Ni2MnFe in P4/mmm, (110) surface, 7.4 Å film | PBE (remark: doubtful) | net magnetization: 1.97 μB per atom
cerium monotelluride (CeTe), film, in (110) orientation,, thickness ≈ 8 Å, Bi substituted for the outermost Ce | LDA | net magnetization: 0.09 μB per atom
Co1 Ge1 Ti1 in P-62m | revPBE | net magnetization: 0.09 μB per atom
monoclinic tricobalt tetraselenide | HSE06 | net magnetization: 0.17 μB per atom
cobalt (Co), film, in (0001) orientation,, thickness ≈ 12 Å, Pd substituted for the outermost Co | PBE | net magnetization: 1.19 μB per atom
As2 Fe1 Mo1 in Pmn2_1 | r2SCAN | net magnetization: 0.56 μB per atom
Fe3 Y1 in R-3m | LAK | net magnetization: 1.57 μB per atom; vs experiment: saturation moment per atom = 1.31 μB
PbCrO4 in Cmmm, (010) surface, 13.4 Å film | PBEsol | net magnetization: 0.32 μB per atom
L10 NiFe in P4/mmm, (110) surface, 10.5 Å thin film | PBEsol | net magnetization: 1.68 μB per atom
CuCrS2 in R3m, (11-20) surface, 3.5 Å film | vdW-DF2 | net magnetization: 0.75 μB per atom
Co1 Cu1, film, in (11-20) orientation,, approximately 7 Å thick | PBE | net magnetization: 0.81 μB per atom
Au2 Ti1 in I4/mmm, (110) surface, 9.7 Å thin film | PBEsol | net magnetization: 0.00 μB per atom
Fe1 H2 O2 in P-3m1, 2D sheet, 5-layer | LDA+U (remark: doubtful) | net magnetization: 0.80 μB per atom
hexagonal diiron phosphide | PBEsol | net magnetization: 0.97 μB per atom; vs experiment: saturation moment per atom = 0.9567 μB (hexagonal Fe2P type, magnetisation)
Cr1 Se2 Ti1 in P-3m1, (11-20) surface, 7.1 Å thin film | LDA | net magnetization: 0.98 μB per atom
L12 Fe3Pd in Pm-3m, (111) surface, 4.3 Å film | revPBE | net magnetization: 2.24 μB per atom
Cl6 Co1 Sn1 in R3, 2D sheet, 2-layer | rev-vdW-DF2 | net magnetization: 0.38 μB per atom
C1 Mn1 Na3 O7 P1 in P2_1/m | HSE06 | net magnetization: 0.38 μB per atom
Ag1 Co1 Ir1 in Imm2, (100) surface, 4.0 Å thin film | PBEsol | net magnetization: 0.88 μB per atom
O14 P4 Ti1 V1 in P1 | PBE+U | net magnetization: 0.05 μB per atom
Fe3Co2Ni in P4/mmm | PBE | net magnetization: 2.09 μB per atom
dysprosium tantalate (DyTaO4) in P2/c | PBEsol (remark: not the ground state) | net magnetization: 0.83 μB per atom
Ag2 Co8 Cu1 Ir1 in Pm | PBEsol | net magnetization: 1.10 μB per atom
ReAg2Cl6 in R-3 | SCAN | net magnetization: 0.33 μB per atom